Computed values

CSi3 (space group P-6m2) (+0.75% biaxial strain in the (0001) plane) was studied in LDA, where its calculated band gap equals 0.00 eV.
omega-phase Nb was studied in r²SCAN+rVV10, where its calculated band gap equals 0.00 eV. As measured, Nb (phase not stated) has a band gap of 0 eV (a metal, no gap).
Within r²SCAN+D3(BJ), 4H-SnS$_2$ (applied [1-100]–[0001] shear of +1.12%) is found to have a calculated band gap of 1.59 eV. Measurements on unstrained SnS2 (4-layer polytype, P63mc) find a band gap of 2.22 eV (optical absorption).
Zr2NbRh (space group P4/mmm) was studied in HSE06, where its calculated band gap equals 0.00 eV.